DFT results

With rev-vdW-DF2, we obtain for ZnFeSe2 in P-4m2, tetragonal (remark: doubtful) a near-Fermi-level density of states (DOS, window half-width ≈ 0.4 eV) of 0.749 states/eV per atom.
With DFT (PBE), we obtain for face-centered cubic Ag a near-Fermi-level density of states (DOS, window half-width ≈ 0.2 eV) of 0.275 states/eV per atom, a Fermi velocity averaged over the Fermi surface of 13.90 10⁵ m/s, an arithmetic mean of the Voigt and Reuss shear moduli of 27.09 GPa, an E_Hill of 73.96 GPa, an elastic constant C11 of 110.8 GPa and an elastic constant C12 of 81.67 GPa. When it is measured, the shear modulus is 28 GPa (approximate), the Young's modulus is 82.7 GPa (fcc), the C11 is 124 GPa (single crystal, 300 K) and the C12 is 93.7 GPa (single crystal, 298 K).
With DFT (PBE), we obtain for Co2GaSn in P4/mmm, tetragonal a unit cell dimension a of 3.034 Å, a c of 6.040 Å, a crystallographic density Dx of 9.150 g/cc, a mean nearest-neighbour (NN) spacing of 2.593 Å, a d_min(Sn–first shell) of 2.689 Å and a longest Sn–X distance (X = first-shell neighbor) of 3.034 Å.
With DFT (PBEsol), we obtain for HgZnS2 in P3m1 (-1.5% uniaxial strain along [11-20]) a unit cell dimension a of 3.953 Å, a c of 6.599 Å, a crystallographic density Dx of 6.207 g/cc, a mean nearest-neighbour (NN) spacing of 2.373 Å, a d_min(Zn–first shell) of 2.309 Å and a longest Zn–X distance (X = first-shell neighbor) of 2.385 Å.
With DFT (PBEsol), we obtain for Sn3SSe2 in I4/mmm, tetragonal a calculated band gap of 0.0 eV.
Calculations on Mn2Rh7Cu19 in P4/mmm, tetragonal with DFT (PBE) yield a mean atomic volume of 13 Å3/atom.
With GW (G₀W₀@PBE), we obtain for SrHCl in P4/nmm a calculated smallest valence-to-conduction band gap at the same k-point of 6.164 eV.
Calculations on ZnSnO3 in R32, rhombohedral (+1% isotropic strain within the (0001) plane) with MACE-MPA-0 (machine-learned potential) yield an E_strain of 2.204 meV per atom and an average in-plane stress (tensile positive) of 2.950 GPa.
With PET-OMat-S (machine-learned potential), we obtain for VPtSi in F-43m, cubic an E_f of -0.5 eV per atom.
With DFT (PBEsol), we obtain for InBNP in P3m1, trigonal (at p = 12 GPa) a volume strain εV of -7.314 %.
Calculations on Sr2HfRuO6 in P4/mmm, tetragonal with hybrid DFT (HSE06) yield a magnetic moment of 0.2 Bohr magnetons per atom.
With DFT (PBE), we obtain for CrP in P63/mmc a magnetic moment of 1.4 Bohr magnetons per atom.
With DFT (PBE), we obtain for Ba2VRuO6 in P4/mmm, tetragonal an E_f of -2.2 eV per atom.
With DFT (PBE), we obtain for MgCd3Zn3O7 in Cm, monoclinic a calculated smallest valence-to-conduction band gap at the same k-point of 0.336 eV.
Calculations on ordered AlP0.5Sb0.5 in R3m, rhombohedral (-2.4% isotropic strain within the (11-20) plane) with DFT (PBEsol) yield an E_strain of 12.21 meV per atom and an average in-plane stress (tensile positive) of -3.300 GPa.
With DFT (PBE), we obtain for TiNb2CN2 in I4mm, tetragonal ([001], [100] shear strain component = +4.5%) a near-Fermi-level density of states (DOS, window half-width ≈ 0.2 eV) of 0.415 states/eV per atom, an E_strain of 9.117 meV per atom and a shear stress τ of 6.160 GPa.
With Tersoff (force field), we obtain for SiGe15 in P3m1 (+1% biaxial strain in the (0001) plane) a mean atomic volume of 23 Å3/atom.
Calculations on CuGaSiO4 in I212121, orthorhombic (at p = 3 GPa) with hybrid DFT (HSE06) yield a calculated smallest valence-to-conduction band gap at the same k-point of 2.178 eV.
Calculations on AuTe2I in Pmma with DFT (PBEsol) yield a mean atomic volume of 30 Å3/atom. Experimentally, it has a volume of 30.24 Å³/atom (diffraction).
Calculations on Pb2ZrSnO6 in Pmm2, orthorhombic (+1% isotropic strain within the (001) plane) with optB88-vdW (remark: doubtful) yield an orientationally averaged effective hole mass (harmonic average) of 0.728 m₀.
With DFT (r2SCAN), we obtain for Ba2ZrTiO6 in Pmm2, orthorhombic (+0.75% strain applied along the [001] axis) a longest Ba–X distance (X = first-shell neighbor) of 3.021 Å and a mean transverse normal strain of -0.158 %.
Calculations on AuTlO2 in R-3m with PBE+D3(BJ) yield a calculated band gap of 0.0 eV.
With DFT (LDA), we obtain for B20 RuSi a calculated smallest valence-to-conduction band gap at the same k-point of 0.307 eV. In experiments on it, the band gap is 0.31 eV (activated resistivity).
Calculations on InAl2N3 in Cm, monoclinic with PET-OMat-S+D3(BJ) (machine-learned potential) yield a mean atomic volume of 12 Å3/atom.
With GW (G₀W₀@PBE), we obtain for stishovite (SiO2) in P42/mnm, tetragonal (at p = 3 GPa) a calculated band gap of 8.0 eV. When SiO2 (P42/mnm) at ambient pressure is measured, the optical gap is 8.75 eV (single crystal, 290 K, optical absorption threshold).
Calculations on AgHfS2 in R3m, rhombohedral with DFT (r2SCAN) yield a near-Fermi-level density of states (DOS, window half-width ≈ 0.2 eV) of 0.375 states/eV per atom and a Fermi velocity averaged over the Fermi surface of 5.141 10⁵ m/s.
With GFN1-xTB (tight binding), we obtain for Ga3BP4 in R3m, rhombohedral a mean atomic volume of 20 Å3/atom.
Calculations on Au3AgIn in P3m1 with DFT (PBE) yield a near-Fermi-level density of states (DOS, window half-width ≈ 0.2 eV) of 0.320 states/eV per atom.
Calculations on W3ZrS6Se2 in Imm2, orthorhombic with GFN1-xTB (tight binding) yield a mean atomic volume of 18 Å3/atom.
With DFT (PBE), we obtain for D019 MoRh3 a crystallographic density Dx of 11.76 g/cc, a mean nearest-neighbour (NN) spacing of 2.698 Å, a unit cell dimension a of 5.498 Å, a c of 4.367 Å and a mean bond length between the Rh site and its 12 nearest neighbours of 2.724 Å. Experiment gives it a = 5.456, c = 4.35 Å.
With DFT (PBEsol), we obtain for ordered Ta0.25Nb0.75Co3 in Pmm2, orthorhombic (-2.4% strain applied along the [010] axis) a mean atomic volume of 11 Å3/atom.
Calculations on InAl2PAs2 in I-4m2 (at 1 GPa) with HSE06@PBE yield a calculated band gap of 2.0 eV.